{"compound": "Mo₂Si₄TiZr", "space_group": "Pmm2", "system": "under uniaxial strain of -1% in the [001] direction", "method": "DFT (r2SCAN)", "unit-cell edge length a [Å]": 3.045, "length of lattice vector b [Å]": 7.895, "c-axis lattice parameter [Å]": 5.225, "volumetric mass density [g/cc]": 5.860, "mean NN distance [Å]": 2.574, "shortest Mo nearest-neighbour distance [Å]": 2.504}
{"compound": "Ni2Cu3", "space_group": "R-3m", "system": "+1% uniaxial strain along [0001]", "method": "DFT (PBEsol)", "unit-cell edge length a [Å]": 2.475, "c-axis lattice parameter [Å]": 30.85, "volumetric mass density [g/cc]": 9.374, "mean NN distance [Å]": 2.475, "shortest Cu nearest-neighbour distance [Å]": 2.475, "d_max from Cu to its first coordination shell [Å]": 2.538}
{"compound": "Fe₁₁HoTi", "space_group": "Imm2", "method": "DFT (PBE)", "unit-cell edge length a [Å]": 4.712, "length of lattice vector b [Å]": 8.402, "c-axis lattice parameter [Å]": 8.496}
{"compound": "GeRb₂Se₃", "space_group": "C2/m", "method": "DFT (PBEsol)", "unit-cell edge length a [Å]": 13.88, "length of lattice vector b [Å]": 7.070, "c-axis lattice parameter [Å]": 9.985, "volumetric mass density [g/cc]": 3.950, "mean NN distance [Å]": 2.695, "conventional-cell β [deg]": 124.5, "measured": "a = 13.885, b = 7.133, c = 9.984 Å (X-ray diffraction, on the paper's own axes)"}
{"compound": "Gd6Cd8Zn15", "space_group": "Fm-3m", "method": "PBE+U", "unit-cell edge length a [Å]": 13.35}
{"compound": "La2ScAlO6", "space_group": "P4/mmm", "system": "at 20 GPa", "method": "DFT (PBE)", "unit-cell edge length a [Å]": 3.847, "c-axis lattice parameter [Å]": 7.575, "volumetric mass density [g/cc]": 6.601, "mean NN distance [Å]": 2.029, "shortest Al nearest-neighbour distance [Å]": 1.783, "d_max from Al to its first coordination shell [Å]": 1.924}
{"compound": "BeCoCrO₄", "space_group": "Pnma", "method": "PBE+U", "unit-cell edge length a [Å]": 9.821, "length of lattice vector b [Å]": 5.648, "c-axis lattice parameter [Å]": 4.512}
{"compound": "MoRh9", "space_group": "P-6m2", "method": "DFT (PBEsol)", "unit-cell edge length a [Å]": 2.702, "c-axis lattice parameter [Å]": 21.68, "volumetric mass density [g/cc]": 12.38, "mean NN distance [Å]": 2.658}
{"compound": "Br₇ClTaY", "space_group": "P1", "method": "PBE+D3(BJ)", "unit-cell edge length a [Å]": 6.507, "length of lattice vector b [Å]": 6.560, "c-axis lattice parameter [Å]": 7.788, "volumetric mass density [g/cc]": 4.467, "mean NN distance [Å]": 2.536}
{"compound": "GaInSb₂", "space_group": "P3m1", "system": "under uniaxial strain of -3.6% in the [112̄0] direction", "method": "DFT (PBEsol)", "unit-cell edge length a [Å]": 4.446, "c-axis lattice parameter [Å]": 7.378, "volumetric mass density [g/cc]": 5.772, "mean NN distance [Å]": 2.678, "shortest Ga nearest-neighbour distance [Å]": 2.650, "d_max from Ga to its first coordination shell [Å]": 2.698}
{"compound": "AlIn₃P₄", "space_group": "R3m", "system": "+1% biaxial strain parallel to (0001)", "method": "DFT (PBEsol)", "unit-cell edge length a [Å]": 4.124, "c-axis lattice parameter [Å]": 39.81, "volumetric mass density [g/cc]": 4.208, "mean NN distance [Å]": 2.483, "shortest P nearest-neighbour distance [Å]": 2.359, "d_max from P to its first coordination shell [Å]": 2.559}
{"compound": "O₂PbSn", "space_group": "Pma2", "method": "rev-vdW-DF2", "unit-cell edge length a [Å]": 4.614, "length of lattice vector b [Å]": 5.563, "c-axis lattice parameter [Å]": 5.853, "volumetric mass density [g/cc]": 7.913, "mean NN distance [Å]": 2.169}
{"compound": "V2O5", "space_group": "I4/mmm", "system": "at 8 GPa", "method": "DFT (PBEsol)", "unit-cell edge length a [Å]": 4.902, "c-axis lattice parameter [Å]": 8.394, "volumetric mass density [g/cc]": 2.995, "mean NN distance [Å]": 1.748, "shortest V nearest-neighbour distance [Å]": 1.710, "d_max from V to its first coordination shell [Å]": 1.776, "measured": "V2O5 (rhombic, Pmmn) at ambient pressure: density = 3.357 g/cm³ (291 K)"}
{"compound": "LaNO₂Zr", "space_group": "Pmma", "system": "pressure: 10 GPa", "method": "DFT (r2SCAN)", "unit-cell edge length a [Å]": 5.888, "length of lattice vector b [Å]": 3.920, "c-axis lattice parameter [Å]": 5.934, "volumetric mass density [g/cc]": 6.696, "mean NN distance [Å]": 2.126, "shortest La nearest-neighbour distance [Å]": 2.407}
{"compound": "Ge₂Ni₃PdSi₂", "space_group": "Pm", "system": "under uniaxial strain of +3% in the [001] direction", "method": "DFT (PBEsol)", "unit-cell edge length a [Å]": 5.304, "length of lattice vector b [Å]": 3.364, "c-axis lattice parameter [Å]": 5.963, "volumetric mass density [g/cc]": 7.554, "mean NN distance [Å]": 2.329, "shortest Si nearest-neighbour distance [Å]": 2.299}
{"compound": "CoCs₂F₅K", "space_group": "P4/mbm", "method": "PBE+U", "unit-cell edge length a [Å]": 7.837, "c-axis lattice parameter [Å]": 6.777}